## ZrRuNiSi2 in I-4m2
PET-OMat-S (machine-learned potential) results
polycrystalline shear modulus in the Voigt-Reuss-Hill approximation: 79.87 GPa
Hill Young's modulus E_H: 207.9 GPa
stiffness matrix element C11: 252.5 GPa
stiffness matrix element C12: 138.6 GPa
stiffness matrix element C13: 123.7 GPa
stiffness matrix element C33: 293.6 GPa

## In7P6As in Imm2, -1.5% [001] uniaxial strain
PET-OMat-S (machine-learned potential) results
volume: 26.8 Å^3/atom

## wurtzite SiC, (0001) biaxial strain, ε = +0.75%
EDIP (force field) results
volume: 10.5 Å^3/atom
observed: unstrained SiC (P63mc): volume 10.34 Å³/atom (diffraction)

## Zn2SSe in P63mc, (0001) in-plane biaxial strain of +3%, no out-of-plane cell relaxation
PBE results
E(ε) − E(0): 16.48 meV per atom
average of the two in-plane principal stresses (tension taken as positive): 3.932 GPa

## Mo2Ni3P in P63/mmc
PBEsol results
volume: 11.7 Å^3/atom

## LaLuAl2O6 in Imm2, (100) biaxial strain, ε = -1.5%
HSE06@PBE results
theoretical VBM–CBM gap: 6.32 eV

## InGa3P4 in R3m, -1.2% uniaxial strain along [1-100]
PBE results
theoretical VBM–CBM gap: 0.85 eV

## GaCu2InO4 in P-3m1
MACE-MPA-0 (machine-learned potential) results
heat of formation: -1.33 eV atom⁻¹

## Hf2SnO6 in P-3m1
HSE06@PBE results
theoretical smallest direct gap: 4.834 eV

## YScNi2Ga10 in Pmmm
r2SCAN results
theoretical VBM–CBM gap: 0.00 eV

## BaSnHf2O6 in P4/mmm
r2SCAN results
volume: 14.3 Å^3/atom

## NbGeSb in P4/nmm
r2SCAN+rVV10 results
electronic DOS in a window of about ±0.2 eV centered on the Fermi energy: 0.221 states/eV per atom

## Ta7WC6Si2 in Cm
MACE-MPA-0 (machine-learned potential) results
B_0: 267 GPa

## SrCoSi2 in I4/mmm, at 4 GPa
MACE-MPA-0 (machine-learned potential) results
volume: 19.3 Å^3/atom

## MgZn4O5 in I-4m2
PBEsol results
electron effective mass m*: 0.18 m_0

## SrCoNiF7 in C2
PBE+U results
magnetization M: 0.00 Bohr magnetons per atom

## CuScO2 in R3m
SevenNet-0 (machine-learned potential) results
heat of formation: -2.02 eV atom⁻¹

## Li8SnO6 in P63cm
PW91 results
theoretical VBM–CBM gap: 2.59 eV

## InBN2 in P3m1
rev-vdW-DF2 results
heat of formation: 0.45 eV atom⁻¹

## SnO2 in P42/nmc
LDA results
remark: doubtful: the cell is unstable against strain in DFT
stiffness matrix element C11: 291.4 GPa
stiffness matrix element C12: 257.8 GPa
stiffness matrix element C13: 85.31 GPa
stiffness matrix element C33: 245.8 GPa
stiffness matrix element C44: -6.27 GPa

## TiOCl, sheet
PBEsol results
electronic DOS in a window of about ±0.2 eV centered on the Fermi energy: 0.482 states/eV per atom

## HfTlAlBi2 in P-4m2
PET-OMAD-S (machine-learned potential) results
stiffness matrix element C11: 51.68 GPa
stiffness matrix element C12: 18.02 GPa
stiffness matrix element C13: 26.11 GPa
stiffness matrix element C33: 57.75 GPa
stiffness matrix element C44: -0.86 GPa

## CaF2-type CoSi2
PET-OMat-S (machine-learned potential) results
remark: without LO-TO splitting
top zone-centre optical mode: 342 cm⁻¹

## PtGeSSe in P4mm
revPBE results
remark: doubtful: it includes the strain energy of another functional's geometry
heat of formation: 0.04 eV atom⁻¹